DFT results

formula & space group & system & measured & functional & result \\
\hline
RuCu$_{4}$Au$_{4}$ & I4/mmm, #139 & at the lattice parameters of RuCu$_{4}$Ni$_{4}$ & - & PBEsol & N(E) within ~0.2 eV of E$_{F}$ 0.691 states/eV per atom \\
Tl$_{2}$MnSiSe$_{4}$ & I$\bar{4}$2m, #121 & - & - & HSE06 & cell parameter a 8.141 Å; lattice parameter c 6.563 Å; density 6.167 g cm⁻³; mean nearest-neighbour distance 2.577 Å \\
KUCuS$_{3}$ & Cmcm, #63 & - & volume = 23.66 Å³/atom (293 K, diffraction) & CHGNet 0.3.0 (machine-learned potential) & V/N 23.7 A^3/atom \\
LaF$_{3}$ & P6$_{3}$/mmc, #194 & - & - & BEEF-vdW & hole effective mass m$_{h}$* harmonically averaged over directions 1.399 m_0 \\
Ni$_{8}$Mg & I4/mmm, #139 & - & - & HSE06 & formation enthalpy -0.10 eV/atom \\
RuIr$_{3}$Co$_{4}$ & C2/m, #12 & 120° spiral spin structure & - & SOGGA & magnetic moment per atom 0.00 Bohr magnetons per atom \\
CsKTeSe & P3m1 & - & - & HSE06 & theoretical band gap 1.55 eV \\
CClN & I4mm, #107 & 3 GPa & - & DD-PBE0 & theoretical minimum vertical band gap 8.295 eV \\
Mn$_{5}$CuGe$_{2}$ & Amm2, #38 & uniaxial [010] strain of -3%, laterally clamped & - & PBEsol & magnetic moment per atom 0.99 Bohr magnetons per atom \\
ScOI & C2/m, #12 & (100) in-plane biaxial strain of -2% & ScOI (C2/m): a = 19.333, b = 3.861, c = 7.224 Å (on the paper's own axes) & HSE06+D3 & cell parameter a 19.92 Å; length of lattice vector b 3.775 Å; lattice parameter c 7.053 Å; density 4.715 g cm⁻³; mean nearest-neighbour distance 2.389 Å; shortest center-to-vertex distance in the I coordination polyhedron 2.882 Å \\
NaLi$_{3}$Au$_{4}$Br$_{8}$ & R$\bar{3}$m, #166 & (0001) in-plane biaxial strain of +2.4% & - & r2SCANh & theoretical minimum vertical band gap 3.957 eV \\
C$_{2}$HgN$_{2}$S$_{2}$ & C2/m, #12 & - & - & HSE06+D3 & theoretical minimum vertical band gap 3.618 eV; hole effective mass m$_{h}$* harmonically averaged over directions 1.228 m_0 \\